Computed values

Within PBEsol, an Ag atom occupying an Al lattice site in Al2MgO4 (I41/amd) (sublattice concentration 1/8) is found to have a substitution energy E_sub of 8.81 eV.
Within BEEF-vdW, a Sn atom occupying a Ga lattice site in a sheet of AlGaSe3 (sublattice concentration 1/6) is found to have a total magnetic moment per cell of 1 μB and a maximum spin magnetic moment on a single atom of 0.160 μB.
Within EV93, the (010) surface plane of Sc2S2Te (Immm) (film thickness 10.1 Å) is found to have an EA of 3.72 eV.
In the lab, NbGdO4 (monoclinic fergusonite, C2/c) shows a band gap of 4.93 eV (powder, UV-vis diffuse reflectance). NbGdO4 (P2/c) was studied in HSE06, where its calculated band gap Eg equals 4.89 eV.
Within r2SCAN, a neutral F monovacancy (site 2 of 8) in Zn3CaF8 (Cm) (periodic cell with 36 atoms) is found to have a total magnetic moment per cell of 1 μB and a maximum spin magnetic moment on a single atom of 0.096 μB.
The (100) surface plane of CuSbSe (Pmn21) (film thickness 3.8 Å) was studied in HSE06, where its calculated band gap Eg equals 0.75 eV.
A Cu atom occupying a Ni lattice site (next to 3 Fe and 9 Ni) in Ni4Co3Fe3 (P3m1) (6.25% Cu doping) was studied in PBEsol, where its density of electronic states g(E) within roughly 0.4 eV on either side of the Fermi level equals 1.139 states/eV per atom, its near-EF spin polarization equals -37.06 % and its maximum spin magnetic moment on a single atom equals 2.393 μB.
Within PBEsol, Cu substituting for Au in CoAuSn2 (P-3m1) (11.1% Cu) is found to have a density of electronic states g(E) within roughly 0.4 eV on either side of the Fermi level of 0.601 states/eV per atom.
Within PBEsol, a Ta atom occupying a Nb lattice site (site 2 of 2) in Nb2HfSi2C5 (Cm) (sublattice concentration 1/6) is found to have a lattice parameter a of 5.663 Å, a unit cell dimension b of 3.270 Å, a unit cell dimension c of 13.99 Å, an average distance from the dopant site to its 4 nearest neighbors of 2.065 Å and a change in average atomic volume of -0.006 %.
A Sb atom occupying a vanadium lattice site (site 1 of 2) in V2WTaS8 (Pmm2) (sublattice concentration 1/4) was studied in LDA (remark: doubtful: it includes the strain energy of another functional's geometry), where its substitution energy E_sub equals 4.66 eV.
Cu2AuSiS4 (I-42m) was studied in PBEsol, where its elastic constant C33 equals 110.5 GPa, its elastic constant C44 equals 35.95 GPa, its VRH Poisson's ratio equals 0.365, its polycrystalline longitudinal sound velocity equals 4.853 km s⁻¹, its polycrystalline shear wave velocity equals 2.234 km s⁻¹ and its ΘD (elastic) equals 285.5 K.
Within Hartree-Fock, Cd substituting for Hg in Mg2HgZnS4 (P3m1) (1 in 4) is found to have a calculated largest Eg near the Fermi energy of 8.695 eV and a calculated energy gap between occupied and unoccupied states of 8.695 eV.
Ti3Fe2Pd (P4/mmm) was studied in HSE06, where its calculated band gap Eg equals 0.00 eV.
Within r2SCAN, La6Sb5Se (C2/m) (remark: doubtful) is found to have a density of electronic states g(E) within roughly 0.4 eV on either side of the Fermi level of 0.241 states/eV per atom.
Within r2SCAN, a slab cut parallel to the (111) plane of Al3Ti (roughly 11 angstroms thick) is found to have a calculated band gap Eg of 0.00 eV.
In the lab, undoped Tl2SiSe3 (phase not stated) shows a band gap of 2.1 eV. A neutral Se monovacancy (site 2 of 3) in Tl2SiSe3 (P-1) (periodic cell with 36 atoms) was studied in r2SCAN, where its calculated largest Eg near the Fermi energy equals 1.754 eV and its calculated energy gap between occupied and unoccupied states equals 1.754 eV.
CaMg2Pt9 (R-3m) was studied in r2SCAN, where its density of electronic states g(E) within roughly 0.4 eV on either side of the Fermi level equals 0.581 states/eV per atom.
Within MACE-MPA-0 (machine-learned potential), the (100) surface plane of trirutile WNbLiO6 (film thickness 7.0 Å) is found to have a surface formation energy of 0.70 J/m^2.
Within PET-OMAD-S (machine-learned potential), Al2RhNb (P4/mmm) is found to have a ΔHf of -0.67 eV per atom.
Within r2SCAN, the (110) surface plane of SnGe2 (Imma) (9.9-Å-thick slab passivated with hydrogen) is found to have a surface formation energy with respect to the bulk and H2 molecules of 0.366 J/m^2.
Within PBEsol+DMFT, a P atom occupying a Se lattice site (site 1 of 4) in MoTaS2Se2 (P3m1) (sublattice concentration 1/12) is found to have a largest local d moment surviving at long times in the paramagnet of 0.068 μB and an instantaneous d-shell moment (maximum over sites) of 1.760 μB.
Within HSE06, the (101) surface plane of CoHf4P (P4/mcc) (film thickness 8.1 Å) (remark: doubtful: it includes the strain energy of another functional's geometry) is found to have a surface formation energy of 1.94 J/m^2.
Within LDA, a neutral Cu-on-Nb antisite defect in Cu2Nb (P63/mmc) (periodic cell with 36 atoms) is found to have a density of electronic states g(E) within roughly 0.4 eV on either side of the Fermi level of 1.019 states/eV per atom.
Within PBEsol+SOC, the (110) surface of Sc2FePt (P4/mmm) (9.0 Å film) is found to have a net magnetic moment μ of 0.42 μB/atom.
Pd4HfMg3 (P4/mmm) was studied in PBEsol, where its density of electronic states g(E) within roughly 0.4 eV on either side of the Fermi level equals 0.497 states/eV per atom.
Within r2SCAN, the (100) surface plane of In2ZnLaMg (I-4m2) (film thickness 6.7 Å) is found to have an average nearest-neighbor distance of 2.853 Å, a slab thickness d between the centres of the outermost atoms of 5.826 Å and a minimum atomic pair distance r_min of 2.620 Å.
Within r2SCAN, the (10-10) surface of ScAgGa (P-62m) (12.8 Å film) is found to have a calculated band gap Eg of 0.00 eV.
Zn10Cu2Sc (P-1) was studied in HSE03, where its density of electronic states g(E) within roughly 0.4 eV on either side of the Fermi level equals 0.307 states/eV per atom.
Experiment gives undoped In2Zn2S5 (IIIa, R3m) a band gap of 2.5 eV (300 K, direct, E perpendicular to c, reflection). Within HISS, a Cd atom occupying a Zn lattice site (site 1 of 2) in In2Zn2S5 (R3m) (sublattice concentration 1/8) is found to have a calculated largest Eg near the Fermi energy of 1.266 eV and a calculated energy gap between occupied and unoccupied states of 1.266 eV.
Within r2SCAN, the (10-11) surface plane of Mn6Nb7 (R-3m) (film thickness 8.4 Å) is found to have a workfunction of 4.14 eV.
The (010) surface plane of ordered MgS0.2Se0.8 (Immm) (film thickness 10.8 Å) was studied in rVV10, where its valence band maximum below the vacuum level equals 5.33 eV.
Within r2SCAN+rVV10, a Bi atom occupying a Nb lattice site in Nb2C (P-3m1) (sublattice concentration 1/18) is found to have a density of electronic states g(E) within roughly 0.4 eV on either side of the Fermi level of 0.364 states/eV per atom.